Crystal & Symmetry & Case & Method & Remark & Result & lab value \\
\hline
ScZrRu3Ni3 & P-4m2 & at 5 GPa & DFT (PBEsol) & - & density of states within about 0.2 eV of the Fermi level 0.993 states/eV per atom & - \\
monoclinic SnHgSeTe & No. 6 & - & rVV10 & - & density 7.433 g/cm³; mean distance to the nearest neighbour 2.947 Å; lattice constant a 4.339 Å; lattice constant b 4.322 Å; lattice constant c 12.53 Å; β of the conventional cell 90.09 ° & - \\
wurtzite beryllium oxide & No. 186 & - & DFT (PBE) & - & mean electron effective mass 0.58 electron masses & - \\
monoclinic Rb$_{2}$LaLuS$_{4}$ & No. 12 & - & MACE-MPA-0 (machine-learned potential) & without LO-TO splitting & highest zone-center phonon frequency 254 cm⁻¹ & - \\
R8 Si & R-3 & - & PET-MAD-S 1.6 (machine-learned potential) & without LO-TO splitting & highest zone-center phonon frequency 478 cm⁻¹ & Si (diamond, Fd-3m): highest zone-centre phonon = 521 cm⁻¹ (Raman scattering) \\
orthorhombic V$_{3}$N$_{5}$ & No. 63 & at the lattice parameters of Ta$_{3}$N$_{5}$ & DFT (PBEsol) & - & density of states within about 0.4 eV of the Fermi level 0.161 states/eV per atom & - \\
rhombohedral chromium(III) sulfide & No. 148 & - & DFT (PBE) & without LO-TO splitting & highest zone-center phonon frequency 348 cm⁻¹ & highest zone-centre phonon = 363.5 cm⁻¹ (powder, Raman) \\
8H-SiC & P63mc & -0.8% uniaxial strain along [1-100] & GFN1-xTB (tight binding) & - & hole mass (harmonic mean over directions) 0.945 m_e & unstrained SiC (4H, P63mc): hole mass = 1 m_e (300 K) \\
monoclinic GeSiN$_{2}$O & No. 9 & - & GLLB-SC & - & calculated band gap 5.96 eV & - \\
PtPb3P2 & P1 & - & r2SCAN meta-GGA & - & formation energy -0.08 eV per atom & - \\
tin monosulfide & - & sheet & DFT (PBEsol) & - & lattice constant a 4.035 Å; lattice constant b 4.090 Å; mean distance to the nearest neighbour 2.557 Å; height between the outermost atoms 2.840 Å; shortest distance from S to its first shell of neighbours 2.557 Å; longest distance from S to its first shell of neighbours 3.006 Å & - \\
D022 TaPd$_{3}$ & - & - & revTPSS & - & density of states within about 0.2 eV of the Fermi level 0.368 states/eV per atom; mean Fermi velocity 5.208 10⁵ m/s & - \\
monoclinic MgCdZn$_{2}$O$_{4}$ & No. 8 & uniaxial strain ε = +1.5% along [010] & DFT (PBEsol) & - & lattice constant a 12.07 Å; lattice constant b 3.376 Å; lattice constant c 5.747 Å; density 5.325 g/cm³; mean distance to the nearest neighbour 1.996 Å; shortest distance from Zn to its first shell of neighbours 1.955 Å & - \\
tetragonal InAlP$_{2}$ & No. 115 & uniaxial strain ε = -1% along [001] & GFN1-xTB (tight binding) & - & energy relative to the unstrained cell 0.362 meV/atom; uniaxial stress, positive in tension -0.483 GPa & - \\
cubic AlGa$_{3}$P$_{4}$ & No. 215 & - & GFN1-xTB (tight binding) & - & volume 22.2 Å³ per atom & - \\
chromium(III) chloride & - & sheet & DFT (PBE) & - & lowest optical phonon at the zone centre (negative if imaginary) 104.0 cm⁻¹ & - \\
orthorhombic HfTa$_{2}$Nb$_{2}$C$_{5}$ & No. 44 & +2% isotropic strain within the (001) plane & DFT (PBE) & - & lattice constant a 3.256 Å; lattice constant b 4.590 Å; lattice constant c 15.78 Å; density 11.07 g/cm³; mean distance to the nearest neighbour 2.257 Å; shortest distance from Hf to its first shell of neighbours 2.295 Å & - \\
HfCoNiSi2 & I-4m2 & - & DFT (PBEsol) & - & lattice constant a 3.696 Å; lattice constant c 9.655 Å; density 8.869 g/cm³; mean distance to the nearest neighbour 2.362 Å; shortest distance from Si to its first shell of neighbours 2.239 Å; longest distance from Si to its first shell of neighbours 2.300 Å & - \\
tetragonal perovskite barium titanate & - & uniaxial strain ε = -1.5% along [001] & DFT (PBE) & - & mean electron effective mass 0.64 electron masses & BaTiO3 (P4mm): electron mass = 6.5 m_e (n-type) \\
TiWO5 & I4mm & at 9 GPa & rev-vdW-DF2+U & - & calculated band gap 1.04 eV & - \\
hexagonal RbCa$_{4}$AsO$_{3}$ & No. 187 & - & r2SCAN meta-GGA & - & volume 24.5 Å³ per atom & - \\
tetragonal CuSnO$_{2}$ & No. 129 & - & DFT (PBE) & - & formation energy -0.82 eV per atom & - \\
hexagonal La$_{2}$CuP$_{2}$Se & No. 187 & - & MACE-MPA-0 (machine-learned potential) & - & lowest optical phonon at the zone centre (negative if imaginary) 31.49 cm⁻¹ & - \\
LaLuO3 & P3m1 & - & DFT (PBEsol) & - & formation energy -3.44 eV per atom & - \\